formula & space group & system & functional & remark & result & observed \\
\hline
AlHf$_{2}$SiGe & Imm2 & - & HSE06 & - & heat of formation -0.62 eV/atom & - \\
MgRu$_{2}$V & Fm-3m & at 10 gigapascals & HSE06 & - & electronic DOS in a window of about ±0.2 eV centered on the Fermi energy 0.621 states/eV per atom; average band velocity magnitude at E$_{F}$ 4.659 10⁵ m/s & - \\
B$_{5}$P$_{3}$Sb$_{2}$ & R3m & (0001) plane strained biaxially by +3% & HSE06 & - & calculated energy gap 0.91 eV & - \\
orthorhombic Cd3 S1 Se1 Te1 & Imm2 & - & r²SCAN & - & a 4.394 Å; lattice constant b 4.395 Å; unit cell dimension c 18.40 Å; volumetric mass density 5.382 g/cc; mean NN distance 2.645 Å & - \\
CdHgC4N4Se4 & I-4 & - & r2SCAN+D3(BJ)-ATM & - & mean clamped-ion dielectric constant 3.568; orientationally averaged refractive index in the long-wavelength limit 1.889; optical anisotropy Δn (n$_{e}$ − n$_{o}$) -0.135 & - \\
MgMoN2 & P63/mmc & - & r²SCAN & - & calculated energy gap 0.85 eV & - \\
MoHfZr & P3m1 & - & PBEsol & - & heat of formation 0.02 eV/atom & - \\
V$_{2}$ScYO$_{8}$ & I-4m2 & - & GAM & - & heat of formation -2.56 eV/atom & - \\
PbSn$_{2}$Ca$_{3}$Te$_{6}$ & C2/m & - & optB88-vdW & - & calculated energy gap 0.59 eV & - \\
MoCu6Zn & P4/mmm & - & r2SCAN+rVV10 & - & heat of formation 0.19 eV/atom & - \\
Al5As2P3 & R3m & - & PBEsol & - & heat of formation -0.51 eV/atom & - \\
AlInNa$_{2}$Se$_{2}$S$_{2}$ & C2 & - & LDA & - & effective mass of electrons 0.24 m_0 & - \\
L12 AlNi$_{3}$ & - & - & PBEsol & - & volume per atom 10.9 Å3/atom & - \\
ZnY$_{2}$Si & Amm2 & using the Y$_{2}$ZnAl cell parameters & HSE06 & - & electronic DOS in a window of about ±0.2 eV centered on the Fermi energy 0.847 states/eV per atom; average band velocity magnitude at E$_{F}$ 3.086 10⁵ m/s & - \\
CaLiAs & P4/nmm & - & PBEsol & - & effective mass of electrons 0.20 m_0 & - \\
FeCaOS & P2$_{1}$ & biaxially strained by +2.4% in the (100) plane, cell otherwise fixed & PBEsol & - & calculated energy gap 0.15 eV & unstrained FeCaOS (polar hexagonal layered, CaZnOS type, P63mc): band gap 1.43 eV (powder, diffuse reflectance UV-visible spectroscopy) \\
SnV$_{2}$ & I4/mmm & at 3 gigapascals & r²SCAN & without LO-TO splitting & highest optical phonon frequency at Γ 270 cm^-1 & - \\
Al$_{4}$InSb$_{5}$ & Imm2 & (001) plane strained biaxially by +3% & r2SCAN+SOC & - & calculated smallest direct gap 1.051 eV & - \\
Sc$_{4}$PAs$_{3}$ & Cmmm & under uniaxial strain of +1.5% in the [010] direction & r²SCAN & - & volume per atom 20.3 Å3/atom & - \\
Mo$_{4}$Ta & R-3m & - & HSE06 & without LO-TO splitting & highest optical phonon frequency at Γ 257 cm^-1 & - \\
LiBiO2 & C2/c & - & PET-OMAD-S (machine-learned potential) & - & volume per atom 15.1 Å3/atom & LiBiO2 (Ibam): volume 14.51 Å³/atom (diffraction) \\
Hf2TaCN & R3m & - & r²SCAN & - & electronic DOS in a window of about ±0.2 eV centered on the Fermi energy 0.198 states/eV per atom; orientationally averaged unscreened plasma frequency 3.406 eV; ħω_p,ab 3.107 eV; intraband plasma energy for polarisation parallel to the c axis 3.935 eV; direction-averaged resistivity scaling figure of merit (ρ$_{0λ}$) 24.33 10⁻¹⁶ Ω m²; bulk resistivity × MFP, basal plane 28.17 10⁻¹⁶ Ω m² & - \\
Ti$_{2}$Te$_{3}$ & R-3m & - & rVV10 & - & net magnetization 0.36 μ_B/atom & - \\
Au$_{2}$Y$_{3}$Si & P4/mmm & using the Y$_{3}$Au$_{2}$Ga cell parameters & r²SCAN & - & electronic DOS in a window of about ±0.2 eV centered on the Fermi energy 0.608 states/eV per atom; orientationally averaged unscreened plasma frequency 4.331 eV; ħω_p,ab 4.640 eV; intraband plasma energy for polarisation parallel to the c axis 3.635 eV; direction-averaged resistivity scaling figure of merit (ρ$_{0λ}$) 15.81 10⁻¹⁶ Ω m²; bulk resistivity × MFP, basal plane 13.34 10⁻¹⁶ Ω m² & - \\
Al$_{3}$Ga$_{2}$InAs$_{4}$Sb$_{2}$ & Cm & under uniaxial strain of -1.5% in the [100] direction & HISS & - & volume per atom 25.2 Å3/atom & - \\
Ba4SiGe3O12 & P1 & - & MACE-MPA-0 (machine-learned potential) & - & isotropic aggregate V$_{S}$ 2.308 km s⁻¹; Debye temperature (elastic) 294.7 K & - \\
Ca2PtGaN & P4/mmm & - & PET-OMat-S (machine-learned potential) & - & compression modulus 60 GPa & - \\
Pd$_{2}$Pt & Cmcm & - & r²SCAN & - & volume per atom 15.0 Å3/atom & - \\
ZnAgSO$_{4}$F & C2/c & - & HSE06 & - & calculated smallest direct gap 4.530 eV & - \\
SnNi$_{3}$ & I4/mmm & (110) plane strained biaxially by -3% & r²SCAN & - & a 3.794 Å; unit cell dimension c 6.849 Å; volumetric mass density 9.956 g/cc; mean NN distance 2.555 Å; shortest Sn–neighbor distance in the first coordination shell 2.555 Å; longest Sn–X distance (X = first-shell neighbor) 2.774 Å & - \\
ZrTi$_{2}$S$_{4}$Se$_{2}$ & P3m1 & (0001) plane strained biaxially by +1% & r2SCAN+D3(BJ) & - & lowest ω$_{opt}$(Γ) (< 0 if imaginary) 25.66 cm^-1 & - \\
2H-MoTe$_{2}$ & - & (0001) plane strained biaxially by -2% & rev-vdW-DF2 & - & lowest ω$_{opt}$(Γ) (< 0 if imaginary) 25.20 cm^-1; directionally averaged lattice thermal conductivity κ$_{L}$ at 300 K 16.45 W/m·K; κ$_{lat}$ ⊥ c at 300 K 23.34 W/m·K; lattice thermal conductivity parallel to c (300 K) 2.668 W/m·K; mean κ$_{lat}$ of the monoisotopic crystal at T = 300 K 17.48 W/m·K & unstrained MoTe2 (P63/mmc): thermal conductivity 19 W/(m K) (single crystal, in the basal plane, 300 K, beam-offset TDTR), thermal conductivity 2.5 W/(m K) (single crystal, along c, 300 K, TDTR) \\